| Compound | Space group | Case | observed | Theory | Remark | Result |
|---|---|---|---|---|---|---|
| inverse spinel Mg2SnO4 | No. 74 | - | - | PET-OMat-S (machine-learned potential) | - | direction-averaged lattice contribution to the thermal conductivity at room temperature 18.91 W/(m·K); κ_l,avg (300 K, no isotope scattering) 19.65 W/(m·K) |
| ordered Ga0.5Al0.5N | No. 59 | under +4.5% shear between [010] and [001] | - | PET-OMAD-S (machine-learned potential) | - | direction-averaged lattice contribution to the thermal conductivity at room temperature 13.65 W/(m·K); κ_l,avg (300 K, no isotope scattering) 13.71 W/(m·K) |
| ZnCdSe2 | P3m1 | 1 + 1 superlattice | - | DFT-PBEsol | - | direction-averaged lattice contribution to the thermal conductivity at room temperature 5.694 W/(m·K); in-plane (⊥ c) lattice thermal conductivity at room temperature 5.684 W/(m·K); κ_l,avg (300 K, no isotope scattering) 5.823 W/(m·K) |
| ZB GaAs | - | - | thermal conductivity = 0.46 W/(cm K) (300 K) | DFT-PBEsol | - | direction-averaged lattice contribution to the thermal conductivity at room temperature 36.87 W/(m·K); κ_l,avg (300 K, no isotope scattering) 37.63 W/(m·K) |
| MgCd2S3 | No. 164 | - | - | PET-OMAD-S (machine-learned potential) | - | direction-averaged lattice contribution to the thermal conductivity at room temperature 1.871 W/(m·K); in-plane (⊥ c) lattice thermal conductivity at room temperature 1.932 W/(m·K); κ_L,c(300 K) 1.749 W/(m·K); κ_l,avg (300 K, no isotope scattering) 1.878 W/(m·K) |
| diamond (C) | - | - | thermal conductivity = 2000 W/(m K) (diamond) | r2SCAN+rVV10 | - | direction-averaged lattice contribution to the thermal conductivity at room temperature 2376 W/(m·K); κ_l,avg (300 K, no isotope scattering) 3389 W/(m·K) |
| GeO2 | No. 33 | - | GeO2 (P42/mnm): thermal conductivity = 52.9 W/(m K) (film, 1100 nm, along c, 300 K, time-domain thermoreflectance) | PET-OMAD-S (machine-learned potential) | - | direction-averaged lattice contribution to the thermal conductivity at room temperature 6.847 W/(m·K); κ_l,avg (300 K, no isotope scattering) 6.915 W/(m·K) |
| Mg2ZnO3 | No. 71 | - | - | DFT-r2SCAN | - | direction-averaged lattice contribution to the thermal conductivity at room temperature 18.80 W/(m·K); κ_l,avg (300 K, no isotope scattering) 19.30 W/(m·K) |
| ordered Ga0.5Al0.5P | No. 115 | - | - | PET-OMat-S (machine-learned potential) | - | direction-averaged lattice contribution to the thermal conductivity at room temperature 44.25 W/(m·K); in-plane (⊥ c) lattice thermal conductivity at room temperature 48.28 W/(m·K); κ_L,c(300 K) 36.20 W/(m·K); κ_l,avg (300 K, no isotope scattering) 45.47 W/(m·K) |
| RbLuTe2 | No. 194 | - | - | DFT-r2SCAN | - | direction-averaged lattice contribution to the thermal conductivity at room temperature 2.260 W/(m·K); in-plane (⊥ c) lattice thermal conductivity at room temperature 2.720 W/(m·K); κ_L,c(300 K) 1.340 W/(m·K); κ_l,avg (300 K, no isotope scattering) 2.284 W/(m·K) |
| BeZn2Te3 | No. 36 | - | - | PET-OMat-S+D3(BJ) (machine-learned potential) | - | direction-averaged lattice contribution to the thermal conductivity at room temperature 13.16 W/(m·K); κ_l,avg (300 K, no isotope scattering) 13.71 W/(m·K) |
| Cu2AlGaO4 | No. 164 | (1,1) superlattice | - | PET-MAD-S 1.6 (machine-learned potential) | - | direction-averaged lattice contribution to the thermal conductivity at room temperature 32.10 W/(m·K); in-plane (⊥ c) lattice thermal conductivity at room temperature 29.52 W/(m·K); κ_L,c(300 K) 37.27 W/(m·K); κ_l,avg (300 K, no isotope scattering) 32.75 W/(m·K) |
| sphalerite (ZnS) | - | - | thermal conductivity = 27 W/(m K) (m-ZnS grade) | DFT-PBEsol | doubtful | direction-averaged lattice contribution to the thermal conductivity at room temperature 40.77 W/(m·K); κ_l,avg (300 K, no isotope scattering) 47.62 W/(m·K) |
| zincblende HgTe | - | uniaxial strain ε = -1% along [110] | unstrained HgTe (F-43m): thermal conductivity = 2.5 W/(m K) (300 K) | DFT-r2SCAN | doubtful: the differences between the cells may be largely numerical noise or rounding | direction-averaged lattice contribution to the thermal conductivity at room temperature 1.251 W/(m·K); κ_l,avg (300 K, no isotope scattering) 1.253 W/(m·K) |
| BaP | No. 189 | - | - | PET-MAD-S 1.6 (machine-learned potential) | - | direction-averaged lattice contribution to the thermal conductivity at room temperature 3.214 W/(m·K); in-plane (⊥ c) lattice thermal conductivity at room temperature 3.103 W/(m·K); κ_L,c(300 K) 3.436 W/(m·K); κ_l,avg (300 K, no isotope scattering) 3.225 W/(m·K) |
| K2MgZnF6 | No. 225 | - | - | PET-MAD-S 1.6 (machine-learned potential) | - | direction-averaged lattice contribution to the thermal conductivity at room temperature 4.260 W/(m·K); κ_l,avg (300 K, no isotope scattering) 4.280 W/(m·K) |